Simulation summary

anticotunnite Li₂O, -3% biaxial strain in the (100) plane by HSE06 hybrid DFT => calculated direct band gap 8.146 eV, harmonic mean of the directional hole effective masses 1.395 m_0, energy difference ΔE with respect to the unstrained lattice 9.390 meV atom⁻¹, average in-plane stress (σxx + σyy)/2 (tensile > 0) -6.878 GPa
C4H10Cl2N10Zn [C2/c], at 8 GPa by HSE06 hybrid DFT (remark: doubtful) => harmonic mean of the directional hole effective masses 3.599 m_0
TaMnPd6 [P4/mmm] by GGA-PBEsol => cell volume per atom 14.7 A^3/atom
monoclinic Hf₂PtSe₃Te₃ [Cm], +1.6% uniaxial strain along [100] by HSE06+D3 => maximum distance from Pt to its first-shell neighbors 2.706 Å, ⟨ε⊥⟩ -0.313 %
C10H8BrSb3O2 [P21/m] by HSE06+D3(BJ) => calculated Eg 0.79 eV
monoclinic Zn₄S₃Te [Pm] by vdW-DF3-opt2 => cell volume per atom 21.7 A^3/atom
monoclinic Mg₂TaN₃ [C2/m] by AM05 (remark: doubtful: it includes the strain energy of another functional's geometry) => ΔEf -1.11 eV/atom
orthorhombic PtIrNi₂Al₄ [Amm2] by TM => electronic density of states near the Fermi level (within about 0.2 eV) 0.367 states/eV per atom
rhombohedral CaCdPH [R3̄m] by GGA-PBEsol => lowest optical phonon frequency at Γ (imaginary shown as negative) 73.37 1/cm, ε∞ (isotropic average) 9.214, isotropically averaged refractive index n(λ → ∞) 3.035
BeCdSnO4 [I-4] by SevenNet-0+D3(BJ) (machine-learned potential) => GH 31.46 GPa, aggregate Young's modulus Y (VRH) 83.37 GPa, elastic stiffness constant C11 152.7 GPa, elastic stiffness constant C12 80.22 GPa, elastic stiffness constant C13 61.37 GPa, elastic stiffness constant C33 74.03 GPa
rhombohedral BN, at 3 GPa by HSE06 hybrid DFT => calculated direct band gap 6.155 eV [experiment: BN (hexagonal (layered), P63/mmc): smallest direct gap = 6.42 eV (film, 300 K, photocurrent excitation spectroscopy)]
monoclinic In₃Ga₄AlN₈ [Pm] by GFN1-xTB (tight binding) => cell volume per atom 14.3 A^3/atom